Calculated properties

[DFT (PBEsol)] δ-WN: bulk modulus K = 407 GPa [observed: bulk modulus 383 GPa]
[MACE-MPA-0+D3(BJ) (machine-learned potential)] SnAl2HfO6 (P4/mmm): bulk modulus K = 200 GPa
[MACE-MPA-0 (machine-learned potential)] TiTaCSi (P4/mmm): bulk modulus K = 174 GPa
[SevenNet-0 (machine-learned potential)] ordered CuBr1.5I0.5 (P-6m2): bulk modulus K = 34 GPa
[SevenNet-0 (machine-learned potential)] Ce2GdO3 (P-3m1): bulk modulus K = 166 GPa
[SevenNet-l3i5 (machine-learned potential)] rorisite (CaFCl): bulk modulus K = 45 GPa
[vdW-DF-cx] 1T-HfSe2: bulk modulus K = 38 GPa
[PET-OMAD-S (machine-learned potential)] Ru2Nb3N5 (R-3m): bulk modulus K = 278 GPa
[DFT (PBE)] CoGe (Pm-3m), on the lattice of RuGe: bulk modulus K = 89 GPa
[DFT (PBEsol)] GeCuPF (P4/mmm), lattice fixed to that of SnCuPF: bulk modulus K = 43 GPa
[MACE-MPA-0 (machine-learned potential)] LaB5C (P4mm): bulk modulus K = 213 GPa
[optB88-vdW] Pt (Fm-3m): bulk modulus K = 247 GPa [observed: bulk modulus 278 GPa]